orthorhombic Co5Al6 [Immm], uniaxial strain ε = +0.8% along [100] by r²SCAN → computed band gap 0.00 eV
rhombohedral ordered In1.5Al0.5O3 [R3], 9 GPa by r²SCAN → computed band gap 2.68 eV
hexagonal Sc3Co2Ag3 [P-62m] by SevenNet-l3i5 (machine-learned potential) → formation energy -0.29 eV/atom
trigonal AlSiO3 [P-31m], +2% [1-100] uniaxial strain, lateral dimensions fixed by AM05 → computed smallest direct gap 5.228 eV
tetragonal HgSnSTe [I-4m2] by PET-OMat-S (machine-learned potential) → formation energy -0.14 eV/atom
orthorhombic MnFe2Al3 [Cmmm] by PET-OMat-S (machine-learned potential) → formation energy -0.31 eV/atom
tetragonal Cr2FeGaN [P4/mmm] by HSE (remark: doubtful) → shear modulus (Hill average) 69.94 GPa, Young's modulus (Hill average) 175.3 GPa, elastic constant C11 252.1 GPa, elastic constant C12 64.80 GPa, elastic constant C13 59.44 GPa, elastic constant C33 201.5 GPa
trigonal Ac2SiCl2 [P-3m1] by SevenNet-0+D3(BJ) (machine-learned potential) → lowest optical phonon at the zone centre (negative if imaginary) 50.60 cm⁻¹
monoclinic W3Se4STe [Cm], 2 GPa by optPBE-vdW → computed smallest direct gap 1.533 eV
orthorhombic ordered Sn0.5Ge1.5Pb3 [Imm2] by PET-MAD-S 1.6 (machine-learned potential) → volume 35.0 Å³/atom
Co2PdPt4 [I4mm] by HSE → computed band gap 0.00 eV
delafossite PtCoO2, +3% [0001] uniaxial strain, lateral dimensions fixed by WC → computed band gap 0.00 eV [measured: unstrained PtCoO2 (delafossite 3R, R-3m): band gap = 0 eV (metallic, no gap)]
orthorhombic W2RuPt [Pmmm] by r2SCAN-L → density of states within about 0.2 eV of the Fermi level 0.567 states/eV per atom, mean Fermi velocity 5.066 10⁵ m/s
orthorhombic ZnGeP2 [Pmn21] by r²SCAN → median energy of the optical transitions 3.936 eV, energy relative to the I-42d order 68.00 meV/atom
TaCrIr6 [P4/mmm] by r²SCAN → volume 14.4 Å³/atom
monoclinic Sb2B2PAs3 [Cm] by PET-OMat-S (machine-learned potential) → formation energy 0.12 eV/atom
triclinic Pd2Au8InSn [P-1], -2.25% (001) biaxial strain, out-of-plane dimension fixed by r²SCAN (remark: doubtful) → energy relative to the unstrained cell 17.98 meV/atom
rhombohedral In6GaAs7 [R3] by SevenNet-l3i5+D3(BJ) (machine-learned potential) (remark: without LO-TO splitting) → highest zone-center phonon 221 cm-1
tetragonal ordered Ba0.5Sr0.5Ca2PBi [P4mm], P4mm ordering, 0% unlike pairs by GGA-PBEsol → energy relative to the I4mm order -3.236 meV/atom
hexagonal NpP [P63/mmc] by GGA-PBEsol → energy relative to the rocksalt structure 175.2 meV/atom, Poisson's ratio (Hill average) 0.296, longitudinal speed of sound in a polycrystal 3.684 km/s, transverse speed of sound in a polycrystal 1.982 km/s, elastic Debye temperature 237.8 K
trigonal VTaNbN3 [P3m1] by PET-OMat-S (machine-learned potential) (remark: without LO-TO splitting) → highest zone-center phonon 550 cm-1
Cu3N [Pm-3m], -0.8% biaxial strain in the (110) plane by GGA-PBEsol → volume 13.2 Å³/atom [measured: unstrained Cu3N (Pm-3m): volume = 13.87 Å³/atom (diffraction)]
orthorhombic Ca3SiO [Pnma] by HSE → computed smallest direct gap 0.656 eV [measured: band gap = 0.87 eV (powder, diffuse reflectance)]
orthorhombic Hf2N2Se [Immm] by HSE → onset of strong absorption (10 per μm) 4.056 eV, reflectance at 589 nm 21.32 %, refractive index at 589 nm 2.715, extinction coefficient at 589 nm 0.000, extinction coefficient at 193 nm 1.703